Calculated properties

1. LaY3Hf4O14 [R-3m, no. 166], (0001) in-plane biaxial strain of -1.5%, no out-of-plane cell relaxation: HSE calculated band-gap energy 5.18 eV
2. scheelite LuVO4, +1% strain applied along the [110] axis: HSE threshold energy for strong absorption (10 per micrometer) 4.617 eV, reflectivity at 589 nm 15.14 %, index of refraction n for 589 nm light 2.274, optical extinction coefficient at a wavelength of 589 nm 0.000, index of refraction n for 193 nm light 2.271, optical extinction coefficient at a wavelength of 193 nm 1.090
3. Pd6SbTe2 [I4mm, no. 107], at a pressure of 7.5 GPa: HSE calculated band-gap energy 0.00 eV
4. LaPtPdIn2 [P4/nmm]: GGA-PBEsol mass density 10.10 g/cm³, avg. NN distance rNN 2.795 Å
5. TaPtSe4 [C2/c, no. 15]: PET-OMat-S (machine-learned potential) (remark: doubtful: it includes the strain energy of another functional's geometry) formation energy -0.47 eV/atom
6. GaAl2N3 [Amm2], on the lattice of InAl2N3: HSE calculated smallest valence-to-conduction band gap at the same k-point 2.622 eV; vs observed: GaAl2N3 (alloy, P63mc): band gap = 4.87 eV (film, optical transmittance and reflectance)
7. Tl2RhCl2Br4 [C2/m, no. 12]: MACE-MPA-0 (machine-learned potential) formation energy -0.80 eV/atom
8. C18H10F6 [P-1, no. 2], at a pressure of 4 GPa: HSE06+D3 calculated band-gap energy 1.72 eV
9. BaAgAl3 [I4mm, no. 107]: PET-OMat-S (machine-learned potential) average volume per atom 23.8 Å^3/atom
10. cubic BaSi2, biaxial ε∥ = +1.5%, (001) plane: WC calculated band-gap energy 0.00 eV; vs observed: unstrained BaSi2 (orthorhombic): band gap = 1.3 eV (polycrystal, resistivity vs temperature)
11. Cu2Ag7 [P-31m, no. 162], at a pressure of 12 GPa: GGA-PBEsol average volume per atom 14.4 Å^3/atom
12. Ti2Pt8Zn3InGa2 [I4/mmm, no. 139]: WC density of states N(E) averaged over approximately EF ± 0.4 eV 0.416 states/eV per atom
13. SrBiFeNbO6 [R3]: HSE calculated band-gap energy 2.54 eV
14. MnCu7 [I4/mmm, no. 139]: MACE-MPA-0 (machine-learned potential) G_Hill 49.45 GPa, E_VRH 131.9 GPa, Γ-point frequency of the computational cell's topmost phonon branch 247.9 1/cm, Poisson's ratio from the Hill-averaged bulk and shear moduli 0.334, polycrystalline longitudinal sound velocity 4.862 km s⁻¹, transverse elastic wave velocity in the polycrystal 2.430 km s⁻¹
15. SrLa4Mg [P4/mmm, no. 123]: MACE-MPA-0 (machine-learned potential) (remark: without LO-TO splitting) top zone-centre optical mode 194 1/cm
16. Li2TiF6 [P42/mnm], at 6 GPa: PET-OMat-S (machine-learned potential) average volume per atom 10.1 Å^3/atom; vs observed: Li2TiF6 (P42/mnm) at ambient pressure: volume = 10.64 Å³/atom (diffraction)
17. C3H9ClSi [P21/m, no. 11], at a pressure of 1.5 GPa: HSE06+D3 calculated smallest valence-to-conduction band gap at the same k-point 7.585 eV
18. Zr2MoSi2 [P4/mbm]: vdW-DF-cx density of states N(E) averaged over approximately EF ± 0.2 eV 0.373 states/eV per atom
19. Hf2ZrVN4 [Pmmm, no. 47]: r²SCAN density of states N(E) averaged over approximately EF ± 0.2 eV 0.265 states/eV per atom, spin polarization P close to the Fermi level -6.94 %, largest local magnetic moment (spin contribution) 1.952 μ_B
20. C22H14N2 [P21/c, no. 14], at a pressure of 1 GPa: r2SCAN+rVV10 average electron effective mass 1.39 mₑ
21. Sr4AgCu3 [Pmm2, no. 25], +1% strain applied along the [100] axis: GGA-PBEsol density of states N(E) averaged over approximately EF ± 0.2 eV 0.551 states/eV per atom, elastic strain energy 0.180 meV per atom, axial stress under uniaxial loading (tensile positive) 0.291 GPa
22. ordered CoS0.25Se0.75 [Pmn21, no. 31]: GGA-PBEsol formation energy -0.31 eV/atom
23. MoCo4Al5 [P4/mmm, no. 123]: OFR2 average volume per atom 11.9 Å^3/atom
24. Ca4CdSn2 [R-3m, no. 166]: r²SCAN average volume per atom 31.5 Å^3/atom